DFT results

DFT (LDA) run on Li4Co3NiO8 (space group R-3m) finished: volume = 8 Å³ per atom
DFT-PBE run on NbP (space group I41md) finished: elastic constant C44 = 93.61 GPa, Poisson's ratio (Hill average) = 0.272, longitudinal speed of sound in a polycrystal = 7.122 km/s, transverse speed of sound in a polycrystal = 3.987 km/s, elastic Debye temperature = 523.5 K [experimental value: C44 = 109 GPa (tetragonal non-centrosymmetric, single crystal, 77 K, ultrasound pulse-echo)]
MACE-MPA-0 (machine-learned potential) run on AgZn2OH3 (space group P4/mmm) finished: volume = 12 Å³ per atom
PBE+D3(BJ) run on ZrMoS4 (space group P-6m2), -0.8% uniaxial strain along [0001] (remark: doubtful) finished: density of states within about 0.2 eV of the Fermi level = 0.175 states/eV per atom
PET-MAD-S 1.6 (machine-learned potential) run on ordered Si0.25Ge0.75 (space group P3m1) finished: energy of formation = 0.0 eV per atom
DFT-PBEsol run on Hf2ZrGeO8 (space group Pmm2) (remark: doubtful: it includes the strain energy of another functional's geometry) finished: energy of formation = -3.1 eV per atom
DFT-PBE run on TaReSe3Te (space group P3m1), at 6 GPa finished: density of states within about 0.2 eV of the Fermi level = 0.809 states/eV per atom
DFT-PBE run on ScGa2Al3N6 (space group P3m1) finished: static permittivity = 10
PET-OMat-S (machine-learned potential) run on AlB2-type CrB2 finished: energy of formation = -0.3 eV per atom [experimental value: formation enthalpy = -125.5 kJ/mol, or -0.4336 eV/atom (hexagonal, 298 K)]
HSE06@PBE run on MgHg2ZnS4 (space group P3m1) finished: calculated smallest direct gap = 1.200 eV
DFT-PBE run on BaCaCd2O4 (space group P4/mmm) finished: density of states within about 0.2 eV of the Fermi level = 0.092 states/eV per atom
MACE-MPA-0 (machine-learned potential) run on Sc2O3 (space group R-3c), at 4 GPa finished: volume = 12 Å³ per atom [experimental value: Sc2O3 (Ia-3) at ambient pressure: volume = 11.89 Å³/atom (296 K, diffraction)]